compound, space group, method, cell volume per atom [Å³/atom], observed
Cs5Ga3Se7, C2/m, r2SCAN+rVV10, 35.3, volume 35.97 Å³/atom (diffraction)
AuBe7S16Zn8, P1, r²SCAN, 17.4, -
Ag2GeMgO4, I-4, r²SCAN, 13.7, -
SiBr3F, Pnma, r²SCAN, 33.4, -
HfO4Zr, P2_12_12, HSE06, 12.3, -
Co47Ga16Ni, Fmm2, r²SCAN, 11.4, -
AsKZn, P4/nmm, r²SCAN, 24.2, AsKZn (P63/mmc): volume 26.43 Å³/atom (diffraction)
Sb2Se3, R-3m, HSE06+D3, 25.4, Sb2Se3 (Pnma): volume 26.92 Å³/atom (diffraction)
S4Sb2Sr, P2_1/c, r2SCAN+rVV10, 25.2, -
rock-salt ScSb, Fm-3m, r²SCAN, 25.4, volume 25.05 Å³/atom (diffraction)
InTe3Y, C2/m, r2SCAN+rVV10, 36.0, -
InMo6S8, R-3, r²SCAN, 18.6, -
Br5NORb2Ru, Pnma, r2SCAN+rVV10, 27.7, -
Ag3CsEr2Te5, Cmcm, r2SCAN+rVV10, 30.5, "volume 30.75 Å³/atom (293 K, diffraction)"
Pd5Sr, P6/mmm, GGA-PBEsol, 18.1, volume 18.66 Å³/atom (diffraction)
CdMgTe2, P-4m2, r2SCAN+rVV10, 34.0, -